Computed values

Within PBEsol, AlB2-type vanadium diboride (space group P6/mmm, hexagonal) is found to have a D(E) averaged from about 0.2 eV below to about 0.2 eV above EF of 0.391 states/eV per atom, a ⟨vF⟩ of 5.075 10⁵ m/s, a polycrystalline shear modulus in the Voigt-Reuss-Hill approximation of 256.6 GPa, a Hill Young's modulus EH of 599.1 GPa, a single-crystal elastic constant C11 of 712.4 GPa and a single-crystal elastic constant C12 of 125.5 GPa. Experiment gives VB2 (P6/mmm) a Young's modulus of 510 GPa.
NbWMo₂ (space group Fm3̄m, cubic) was studied in PBE, where its D(E) averaged from about 0.2 eV below to about 0.2 eV above EF equals 0.498 states/eV per atom and its ⟨vF⟩ equals 6.909 10⁵ m/s.
YB6 (space group Pm-3m) (on the lattice of LaB6) was studied in r²SCAN, where its D(E) averaged from about 0.2 eV below to about 0.2 eV above EF equals 0.122 states/eV per atom.
Within LDA, platinum monobismuthide (PtBi) (space group P6₃/mmc, hexagonal) (using the PtSn cell parameters) is found to have a D(E) averaged from about 0.2 eV below to about 0.2 eV above EF of 0.421 states/eV per atom.
TaNb₂CN₂ (space group P3m1, trigonal) was studied in PBE, where its D(E) averaged from about 0.2 eV below to about 0.2 eV above EF equals 0.395 states/eV per atom.
Cu3Au-type PtCu₃ (9 GPa) was studied in PBE (remark: doubtful), where its D(E) averaged from about 0.2 eV below to about 0.2 eV above EF equals 0.467 states/eV per atom and its ⟨vF⟩ equals 5.148 10⁵ m/s.
Within vdW-DF2, Cu3Au-type TiIr₃ is found to have a D(E) averaged from about 0.2 eV below to about 0.2 eV above EF of 0.830 states/eV per atom, a ⟨vF⟩ of 4.296 10⁵ m/s, a polycrystalline shear modulus in the Voigt-Reuss-Hill approximation of 127.2 GPa, a Hill Young's modulus EH of 322.2 GPa, a single-crystal elastic constant C11 of 336.6 GPa and a single-crystal elastic constant C12 of 177.5 GPa.
Within PBEsol, HfTa₂C₃ (space group P3̄m1, trigonal) is found to have a D(E) averaged from about 0.2 eV below to about 0.2 eV above EF of 0.268 states/eV per atom, a polycrystalline shear modulus in the Voigt-Reuss-Hill approximation of 226.5 GPa, a Hill Young's modulus EH of 547.1 GPa, a single-crystal elastic constant C11 of 599.7 GPa, a single-crystal elastic constant C12 of 147.6 GPa and a single-crystal elastic constant C13 of 187.8 GPa.
TiAgNiAl (space group P4mm) was studied in PBE, where its D(E) averaged from about 0.2 eV below to about 0.2 eV above EF equals 0.801 states/eV per atom, its ⟨vF⟩ equals 3.787 10⁵ m/s, its spin polarization ratio near the Fermi energy equals 16.23 % and its largest atomic spin magnetic moment equals 0.530 μ_B.
LaIrSi₃ (space group I4mm, tetragonal) was studied in r²SCAN, where its D(E) averaged from about 0.2 eV below to about 0.2 eV above EF equals 0.305 states/eV per atom, its polarization-averaged intraband plasma energy equals 4.055 eV, its in-plane Drude plasma frequency equals 4.045 eV, its ħω_p,c equals 4.075 eV, its product of resistivity and electron mean free path, averaged over directions equals 19.25 10⁻¹⁶ Ω m² and its basal-plane ρλ equals 19.83 10⁻¹⁶ Ω m².
hcp cadmium (space group P6₃/mmc, hexagonal) was studied in PBE, where its D(E) averaged from about 0.2 eV below to about 0.2 eV above EF equals 0.339 states/eV per atom and its ⟨vF⟩ equals 11.35 10⁵ m/s.
Within PBE, L12 Pt3Sn (space group Pm-3m) is found to have a D(E) averaged from about 0.2 eV below to about 0.2 eV above EF of 0.300 states/eV per atom and a ⟨vF⟩ of 2.996 10⁵ m/s.
Within LDA, WC-type hafnium monosulfide is found to have a D(E) averaged from about 0.2 eV below to about 0.2 eV above EF of 0.069 states/eV per atom.
divanadium carbide (V₂C) (space group P3̄m1, trigonal) was studied in WC, where its D(E) averaged from about 0.2 eV below to about 0.2 eV above EF equals 0.515 states/eV per atom.
Within r²SCAN, fluorite-type AuGa₂ (2.5 GPa) is found to have a D(E) averaged from about 0.2 eV below to about 0.2 eV above EF of 0.279 states/eV per atom, a ⟨vF⟩ of 11.69 10⁵ m/s, a polarization-averaged intraband plasma energy of 7.716 eV and a product of resistivity and electron mean free path, averaged over directions of 11.08 10⁻¹⁶ Ω m².
Within PBEsol, TaZrC₂ (space group I4₁/amd, tetragonal) is found to have a D(E) averaged from about 0.2 eV below to about 0.2 eV above EF of 0.274 states/eV per atom.
Within PBE, Ti₂AlC MAX phase (+2% (0001) biaxial strain, out-of-plane dimension fixed) is found to have a D(E) averaged from about 0.2 eV below to about 0.2 eV above EF of 0.332 states/eV per atom.
TiNi2Sn (space group Fm-3m) was studied in r²SCAN, where its D(E) averaged from about 0.2 eV below to about 0.2 eV above EF equals 0.612 states/eV per atom and its ⟨vF⟩ equals 3.361 10⁵ m/s.
Within PBEsol, Ti₂CN (space group R3m, rhombohedral) is found to have a D(E) averaged from about 0.2 eV below to about 0.2 eV above EF of 0.407 states/eV per atom, a ⟨vF⟩ of 4.047 10⁵ m/s, a polarization-averaged intraband plasma energy of 4.226 eV, an in-plane Drude plasma frequency of 4.212 eV, a ħω_p,c of 4.254 eV and a product of resistivity and electron mean free path, averaged over directions of 12.48 10⁻¹⁶ Ω m².
BaAlSi (space group P6̄m2, hexagonal) was studied in PBEsol, where its D(E) averaged from about 0.2 eV below to about 0.2 eV above EF equals 0.584 states/eV per atom, its ⟨vF⟩ equals 4.137 10⁵ m/s, its polarization-averaged intraband plasma energy equals 3.439 eV, its in-plane Drude plasma frequency equals 3.865 eV, its ħω_p,c equals 2.365 eV and its product of resistivity and electron mean free path, averaged over directions equals 20.26 10⁻¹⁶ Ω m².
face-centered cubic titanium was studied in LDA, where its D(E) averaged from about 0.2 eV below to about 0.2 eV above EF equals 1.667 states/eV per atom, its ⟨vF⟩ equals 3.587 10⁵ m/s, its polarization-averaged intraband plasma energy equals 6.115 eV and its product of resistivity and electron mean free path, averaged over directions equals 5.138 10⁻¹⁶ Ω m². Measurements on Ti (P63/mmc) find a plasma energy of 2.52 eV (Drude fit by eye to infrared optical constants).
ordered Nb₀.₅Ta₀.₅Mo (space group Fm3̄m, cubic) (using the NbWMo₂ cell parameters) was studied in revPBE, where its D(E) averaged from about 0.2 eV below to about 0.2 eV above EF equals 0.567 states/eV per atom.
Within PBE+rVV10L, Os (space group P63/mmc) is found to have a D(E) averaged from about 0.2 eV below to about 0.2 eV above EF of 0.611 states/eV per atom, a polarization-averaged intraband plasma energy of 8.380 eV, an in-plane Drude plasma frequency of 7.896 eV, a ħω_p,c of 9.274 eV, a product of resistivity and electron mean free path, averaged over directions of 5.590 10⁻¹⁶ Ω m² and a basal-plane ρλ of 6.485 10⁻¹⁶ Ω m².
Within PBEsol, nickeline (nickel arsenide) (2 GPa) is found to have a D(E) averaged from about 0.2 eV below to about 0.2 eV above EF of 0.542 states/eV per atom, a ⟨vF⟩ of 5.918 10⁵ m/s, a polycrystalline shear modulus in the Voigt-Reuss-Hill approximation of 55.09 GPa, a Hill Young's modulus EH of 148.6 GPa, a single-crystal elastic constant C11 of 224.8 GPa and a single-crystal elastic constant C12 of 144.5 GPa.